First-principles data

MgBe2ZnS4 (space group P-42m), +1% biaxial strain in the (001) plane by evGW0@r2SCAN -> computed band gap 4.95 eV
orthorhombic CsPbBr3 (space group Pnma) by HSE06 -> computed band gap 3.72 eV
Pt2CoAl3 (space group P4/mmm), +1.5% uniaxial strain along [110] by vdW-DF3-opt1 -> computed band gap 0.00 eV
orthorhombic In<sub>2</sub>Ga<sub>3</sub>P<sub>3</sub>Se<sub>3</sub> (space group Pmm2) by HSE06 -> computed band gap 1.35 eV
NbNi2 (space group C2/m) by PBEsol -> computed band gap 0.00 eV
tetragonal Si<sub>4</sub>C<sub>3</sub>Ge (space group I-42m), +1.6% uniaxial strain along [001] by TASK -> computed band gap 0.44 eV
rhombohedral Ti<sub>2</sub>PtNiGe<sub>2</sub> (space group R3m), +1% uniaxial strain along [0001] by DD-r2SCANH -> computed band gap 1.06 eV
CaAgSi3 (space group I4mm) by HSE06 -> computed band gap 0.00 eV
tetragonal AgGaGeSe<sub>4</sub> (space group I-4) by r2SCAN -> computed band gap 1.61 eV [expt.: AgGaGeSe4 (tetragonal): band gap = 2.27 eV]
cubic PtTe<sub>2</sub> (space group Pa-3) by HSE06 -> computed band gap 0.00 eV [expt.: PtTe2 (1T monolayer, P-3m1): band gap = 0.51 eV (monolayer, film, scanning tunneling spectroscopy)]
RbNaS (space group P4/nmm), +1% uniaxial strain along [001], other dimensions held by PBEsol+D3(BJ) -> computed band gap 2.53 eV
cubic La<sub>3</sub>YO (space group Pm-3m), at 2 GPa by HSE06 -> computed band gap 0.00 eV
tetragonal ZrMoN (space group P4/nmm), at 16 GPa by HSE06 -> computed band gap 0.00 eV
trigonal Sr<sub>3</sub>Ag<sub>2</sub>Mg<sub>2</sub>P<sub>4</sub> (space group P-3m1) by r2SCAN+rVV10 -> computed band gap 0.52 eV
hexagonal SnAg<sub>4</sub>In<sub>3</sub> (space group P-6m2) by HSEsol -> computed band gap 0.00 eV
tetragonal Mg<sub>2</sub>TiCu (space group I4/mmm) by HSE06 -> computed band gap 0.00 eV